cubic perovskite lead(II) zirconate was studied in DFT-r2SCAN, where its bulk modulus equals 172 GPa. In the lab, PbZrO3 (Pbam) shows a bulk modulus of 102 GPa.

Within PET-OMAD-S (machine-learned potential), MoZrN2 (space group P-6m2, hexagonal) is found to have a bulk modulus of 277 GPa.

NiCu4 (space group R-3m, rhombohedral) was studied in EAM (force field), where its bulk modulus equals 135 GPa.

Within DFT-PBEsol, Sc3InN4 (space group Pm-3m, cubic) is found to have a bulk modulus of 206 GPa.

Li2TaSbO6 (space group R-3, rhombohedral) was studied in DFT-PBE, where its bulk modulus equals 150 GPa.

Within DFT-PBE, SnCuPF (space group P4/mmm, tetragonal) is found to have a bulk modulus of 66 GPa.

Al2AsSb (space group P-4m2) (on the lattice of Ga2AsSb) was studied in PET-MAD-S 1.6 (machine-learned potential), where its bulk modulus equals 61 GPa.

Within DFT-PBEsol, AlSc2N3 (space group P-3m1, trigonal) is found to have a bulk modulus of 225 GPa.

elemental manganese (space group Fm-3m, cubic) was studied in DFT (LDA), where its bulk modulus equals 347 GPa. When Mn (α, I-43m) is measured, the bulk modulus is 120 GPa.

Within DFT-PBEsol, Mn3Sb (space group Pm-3m, cubic) is found to have a bulk modulus of 197 GPa.

open-framework elemental silicon (Si24) was studied in RPBE, where its bulk modulus equals 74 GPa. In the lab, it shows a bulk modulus of 91 GPa (powder, synchrotron X-ray diffraction in a diamond anvil cell).

Within PET-MAD-S 1.6 (machine-learned potential), CuAu-ordered GaAlAs2 is found to have a bulk modulus of 67 GPa.

NaCl-type thorium monosulphide was studied in DFT-PBEsol, where its bulk modulus equals 132 GPa. As measured, ThS (Fm-3m) has a bulk modulus of 145 GPa (static compression).

Within DFT-PBEsol, Al4PAs3 (space group Pmm2, orthorhombic) is found to have a bulk modulus of 76 GPa.

Within MEAM (force field), Fe4Mn (space group I4/mmm) is found to have a bulk modulus of 163 GPa.

In2AlAs3 (space group I-4m2, tetragonal) was studied in PET-OMat-S (machine-learned potential), where its bulk modulus equals 54 GPa.

Within DFT-PBE, cadmium(II) telluride is found to have a bulk modulus of 36 GPa. Experiment gives it a bulk modulus of 42 GPa (zincblende, powder, high-pressure XRD).

Within SevenNet-0 (machine-learned potential), Sr2NbZrO6 (space group P4/mmm, tetragonal) is found to have a bulk modulus of 157 GPa.

MoRe3S4Te4 (space group R3m, rhombohedral) was studied in PET-MAD-S 1.6 (machine-learned potential), where its bulk modulus equals 70 GPa.

Within DFT (LDA), wurtzite zinc telluride (space group P63mc, hexagonal) is found to have a bulk modulus of 55 GPa. As measured, ZnTe (zincblende, F-43m) has a bulk modulus of 51 GPa.

Ga6PNAs4 (space group Pmm2, orthorhombic) was studied in PET-OMat-S (machine-learned potential), where its bulk modulus equals 69 GPa.

CuAu-ordered Ga2PAs (space group P-4m2) was studied in PBE+rVV10L, where its bulk modulus equals 72 GPa.

CdHg4S5 (space group R3m, rhombohedral) was studied in Stillinger-Weber (force field), where its bulk modulus equals 67 GPa.

Fe3NiB4 (space group Cm) was studied in MACE-MPA-0 (machine-learned potential), where its bulk modulus equals 233 GPa.